crystal	symmetry	system	theory	computed band gap [eV]	lab value
Fe4Pd3Pt2	Imm2, #44	-	HSE06	0.0	-
(100) AgCd2GaSe4 surface	I-42m, #121	d_slab = 9.0 Å	HISS	2.2	bulk AgCd2GaSe4 (Pmn21): band gap 1.7 eV (293 K, optical absorption edge)
Mg3Bi2	R-3c	(0001) surface, 14.3 Å film	HSE06	0.8	Mg3Bi2 (amorphous): optical gap 0.26 eV (film, 85 K, as deposited, unannealed, optical absorption)
(100) C5Nb2TaV2 surface	C2/m, #12	d_slab = 13.3 Å	HSE06	0.0	-
AlInO3	Pnma, #62	-	HSE06	4.2	-
AuBaScTe3	P21/m, #11	-	HSEsol	0.7	-
CoGe2Nb	P4/nmm, #129	-	HSE06	0.0	-
Mg3In2Ga	Cmmm	(010) surface, 13.6 Å film	HSEsol	0.0	-